In experiments on MnRbAs (P4/nmm), the ordered moment is 4.05 μB (powder, for Mn, 10.6 K, neutron diffraction). Within r2SCAN+rVV10, MnRbAs in No. 129 is found to have a largest atomic moment of 4.09 μB, a magnetisation of 0.00 T and a lead of parallel spins over the best other order of -354.1 meV per magnetic atom.
CoNiSr3O5 in No. 15 was studied in r2SCAN+U, where its largest atomic moment equals 2.44 μB, its magnetisation equals 0.00 T and its lead of parallel spins over the best other order equals -2 meV per magnetic atom.
Nb2NaO4 in No. 25 was studied in r2SCAN, where its largest atomic moment equals 0.14 μB, its magnetisation equals 0.07 T, its size of the spin polarisation at Fermi level equals 62 % and its lead of parallel spins over the best other order equals 0.0 meV per magnetic atom.
V3Li3O8 in No. 166 was studied in r2SCAN+U, where its largest atomic moment equals 0.61 μB, its magnetisation equals 0.17 T, its size of the spin polarisation at Fermi level equals 100 % and its lead of parallel spins over the best other order equals 1 meV per magnetic atom.
Ti2LuSe4 in No. 12 was studied in r2SCAN, where its largest atomic moment equals 1.07 μB, its magnetisation equals 0.00 T, its size of the spin polarisation at Fermi level equals 0.0 % and its lead of parallel spins over the best other order equals -13 meV per magnetic atom.
Ru4EuSrAs4 in No. 123 was studied in r2SCAN, where its largest atomic moment equals 6.82 μB, its magnetisation equals 0.41 T, its size of the spin polarisation at Fermi level equals 16 % and its lead of parallel spins over the best other order equals 3 meV per magnetic atom.
Within r2SCAN, TaFeMnCoO6 in No. 146 is found to have a largest atomic moment of 4.04 μB, a magnetisation of 0.00 T and a lead of parallel spins over the best other order of -77.4 meV per magnetic atom.
Within r2SCAN+rVV10, WNiCsBr6 in No. 216 (remark: the magnetic order is undecided) is found to have a largest atomic moment of 1.76 μB, a magnetisation of 0.00 T and a lead of parallel spins over the best other order of 0.0 meV per magnetic atom.
Within r2SCAN, ZnPtIrMn in No. 99 is found to have a largest atomic moment of 3.83 μB, a magnetisation of 0.00 T, a size of the spin polarisation at Fermi level of 0.0 % and a lead of parallel spins over the best other order of -194.1 meV per magnetic atom.
Within r2SCAN, CoMn3Ba2As4 in No. 15 is found to have a largest atomic moment of 3.86 μB, a magnetisation of 0.00 T and a size of the spin polarisation at Fermi level of 0.0 %.
Measurements on EuS (Fm-3m) find a saturation magnetisation of 1.488 T (low temperature, T to 0 K). rock-salt europium sulfide was studied in PBE, where its largest atomic moment equals 6.72 μB, its magnetisation equals 1.62 T, its size of the spin polarisation at Fermi level equals 81 % and its lead of parallel spins over the best other order equals 25 meV per magnetic atom.
In the lab, CaFe2O4 (Pnma) shows an ordered moment of 4 μB (for Fe, 4.2 K). cubic spinel calcium ferrite was studied in r2SCAN, where its largest atomic moment equals 3.91 μB, its magnetisation equals 0.00 T and its lead of parallel spins over the best other order equals -53 meV per magnetic atom.
MnMgS2 in No. 187 was studied in r2SCAN+rVV10, where its largest atomic moment equals 4.31 μB, its magnetisation equals 0.00 T and its lead of parallel spins over the best other order equals -112 meV per magnetic atom.
MnCsCl4 in No. 148 was studied in PBE, where its largest atomic moment equals 3.44 μB, its magnetisation equals 0.24 T and its lead of parallel spins over the best other order equals 16 meV per magnetic atom.
Within r2SCAN, NiRbF4 in No. 140 (remark: the magnetic order is undecided) is found to have a largest atomic moment of 0.93 μB, a magnetisation of 0.14 T, a size of the spin polarisation at Fermi level of 100 % and a lead of parallel spins over the best other order of 4 meV per magnetic atom.
Within r2SCAN, Eu2PtBi in Cmcm is found to have a largest atomic moment of 6.76 μB, a magnetisation of 0.00 T, a size of the spin polarisation at Fermi level of 0.0 % and a lead of parallel spins over the best other order of -4 meV per magnetic atom.
When Co2Sr2O5 (Ima2) is measured, the ordered moment is 3.12 μB (for Co, give or take 0.13, the larger of two, on the octahedral site, at 10 K, by neutron diffraction, on a powder). Co2Sr2O5 in No. 46 was studied in r2SCAN (remark: the magnetic order is undecided), where its largest atomic moment equals 2.67 μB, its magnetisation equals 0.09 T, its size of the spin polarisation at Fermi level equals 58 % and its lead of parallel spins over the best other order equals -71 meV per magnetic atom.
CuCo2O4 (copper cobaltite) in No. 10 was studied in r2SCAN, where its largest atomic moment equals 0.45 μB, its magnetisation equals 0.15 T, its size of the spin polarisation at Fermi level equals 98 % and its lead of parallel spins over the best other order equals 26 meV per magnetic atom.
Within PBE, KMnSe2 in C2/c is found to have a largest atomic moment of 2.99 μB, a magnetisation of 0.00 T and a lead of parallel spins over the best other order of -159.5 meV per magnetic atom.
MnLiF3 in No. 221 was studied in r2SCAN+U, where its largest atomic moment equals 4.63 μB, its magnetisation equals 0.00 T and its lead of parallel spins over the best other order equals -5 meV per magnetic atom.
Mg7Fe4O8(OH)10 in P3m1 was studied in r2SCAN+rVV10 (remark: the magnetic order is undecided), where its largest atomic moment equals 3.87 μB, its magnetisation equals 0.17 T and its lead of parallel spins over the best other order equals -107 meV per magnetic atom.
YMn2O6H in No. 4 was studied in r2SCAN+rVV10, where its largest atomic moment equals 2.40 μB, its magnetisation equals 0.00 T and its lead of parallel spins over the best other order equals -25.8 meV per magnetic atom.
NiMnTiO4 in Imma was studied in PBEsol, where its largest atomic moment equals 3.55 μB, its magnetisation equals 0.48 T and its lead of parallel spins over the best other order equals -148 meV per magnetic atom.
When FePO4 (Pnma) is measured, the ordered moment is 4.15 μB (for Fe, at 2 K, by neutron diffraction, on a powder). Within r2SCAN, alpha-quartz-type iron phosphate in No. 152 is found to have a largest atomic moment of 3.76 μB, a magnetisation of 0.00 T and a lead of parallel spins over the best other order of -24 meV per magnetic atom.